Crystal	Space group	Case	measured	Functional	Remark	Result
ordered Mg₀.₅Zn₀.₅O	P3m1	-	-	PET-OMAD-S (machine-learned potential)	-	volume 11.9 Å³/atom
KFeHf₂O₆	Amm2	-	-	TPSS	-	net magnetic moment μ 0.50 μB/atom
Ga₄Al₂P₃As₃	P-4m2	-	-	SevenNet-0 (machine-learned potential)	-	G_VRH 31.81 GPa; Hill Young's modulus E_H 83.25 GPa; C11 116.7 GPa; C12 39.82 GPa; C13 57.18 GPa; C33 111.7 GPa
Ti₃NbN₄	R-3m	-	-	PET-OMat-S (machine-learned potential)	-	lowest Γ-point phonon frequency excluding acoustic modes (imaginary reported as negative) 80.44 cm-1
MoSTe	Cm	uniaxial ε_[001] = +4.5%, ε_⊥ = 0	-	PBE0@PBE	-	calculated E_g 1.54 eV
HfNb₃Si₄	Pm	-	-	GGA-PBE	-	minimum first-shell coordination distance d_min of Hf 2.646 angstrom; distance from hafnium to the furthest atom in its first coordination sphere 2.844 angstrom
Cs₂AgAuCl₆	Fm-3m	-	-	HSEsol	-	calculated E_g 0.00 eV
CsRbBa₂Cl₆	P4/mmm	-	-	PET-OMAD-S+D3(BJ) (machine-learned potential)	-	heat of formation -2.32 eV per atom
rock-salt PbTe	Fm-3m	-	formation enthalpy -69.5 kJ/mol, or -0.36 eV/atom	PET-MAD-S 1.6 (machine-learned potential)	-	heat of formation -0.53 eV per atom
RuNiCl₆	-	free-standing 2D crystal	-	GGA-PBE	-	electron affinity 5.83 eV
RuNiCuAl3	Cmcm	-	-	DFT-LDA	doubtful: it includes the strain energy of another functional's geometry	heat of formation -0.34 eV per atom
Ru2Si	Pnma	-1% biaxial strain in the (100) plane	-	r²SCAN	-	distance from ruthenium to the furthest atom in its first coordination sphere 2.880 angstrom; lattice strain perpendicular to the (100) planes 1.097 %
Ga2AlSb3	P3m1	+0.8% biaxial strain in the (0001) plane	-	GGA-PBE	-	calculated E_g 0.00 eV
Sb2Sr2ZnFe2O8	I4/mmm	-	-	r2SCAN+rVV10	doubtful: it includes the strain energy of another functional's geometry	heat of formation -1.71 eV per atom
BaCuF₄	Cmc2₁	under uniaxial strain of -1% in the [001] direction	-	DFT-LDA	doubtful	D(E) averaged from about 0.4 eV below to about 0.4 eV above E_F 0.304 states/eV per atom; E_strain 0.308 meV atom⁻¹; uniaxial stress (tension positive) -0.927 GPa
ordered InSb₀.₅As₀.₅	P-4m2	-	-	WC	-	volume 31.9 Å³/atom
RuCoPdSi₆	Imm2	-	-	GGA-PBEsol	-	ρ_calc 5.661 g/cc; average nearest-neighbor distance ⟨d_NN⟩ 2.329 angstrom; unit-cell parameter a 3.814 angstrom; b lattice parameter 6.197 angstrom; unit cell dimension c 10.79 angstrom; mean Pd-site bond distance (CN = 8) 2.533 angstrom
Ga₄PAs₂Sb	Amm2	under uniaxial strain of -2% in the [010] direction	-	PBE+D3	-	calculated E_g 0.00 eV
RhIrO₄	Cmmm	-	-	GGA-PBE	-	D(E) averaged from about 0.2 eV below to about 0.2 eV above E_F 0.544 states/eV per atom
Al₄NPAs₂	R3m	-	-	GFN1-xTB (tight binding)	-	volume 19.2 Å³/atom
AlGaSe2Te	R3m	-	-	r2SCAN+D3(BJ)-ATM	-	Fermi-level density of states 0.238 states/eV per atom
1T-TaS₂	-	-	TaS2 (Fmm2): volume 35.06 Å³/atom (diffraction)	PBE+D3(BJ)	-	volume 18.5 Å³/atom
Li₅PS₄Cl₂	Amm2	-	-	GGA-PBE	-	hole conductivity effective mass (directional harmonic mean) 1.497 mₑ
HfPt₃S₈	C2/m	-	-	GGA-PBEsol	-	calculated E_g 0.70 eV
W2Mo2S7Se	P3m1	-	-	GFN1-xTB (tight binding)	without LO-TO splitting	top zone-centre optical mode 448 cm-1
TbCd₂Ga	Fm-3m	-	-	GGA-PBEsol	-	volume 21.5 Å³/atom
HfWCo	Fmmm	-0.75% biaxial strain in the (100) plane	-	CHGNet 0.3.0 (machine-learned potential)	-	volume 15.5 Å³/atom
HfTaWN3	Imm2	-	-	r²SCAN	-	D(E) averaged from about 0.2 eV below to about 0.2 eV above E_F 0.335 states/eV per atom
Cd₆Hg₂MgZnTe₁₀	Pm	+1% (001) biaxial strain	-	GGA-PBE	-	volume 35.9 Å³/atom
SrLaGaO₄	I4mm	under uniaxial strain of +2% in the [110] direction	unstrained SrLaGaO4 (K2NiF4 type, I4/mmm): density 6.388 g/cm³	GGA-PBEsol	-	unit-cell parameter a 3.874 angstrom; unit cell dimension c 12.40 angstrom; ρ_calc 6.433 g/cc; average nearest-neighbor distance ⟨d_NN⟩ 2.102 angstrom; minimum first-shell coordination distance d_min of Sr 2.398 angstrom; distance from strontium to the furthest atom in its first coordination sphere 2.792 angstrom
LiNbO3-type NiPbO₃	-	-	-	r²SCAN	-	largest local spin magnetic moment μ_spin 1.610 μB
Ba₂TiSnO₆	P4/mmm	-	-	GGA-PBE	-	unit-cell parameter a 5.794 angstrom; unit cell dimension c 4.120 angstrom; ρ_calc 6.451 g/cc; average nearest-neighbor distance ⟨d_NN⟩ 2.193 angstrom; minimum first-shell coordination distance d_min of O 1.992 angstrom; distance from oxygen to the furthest atom in its first coordination sphere 2.105 angstrom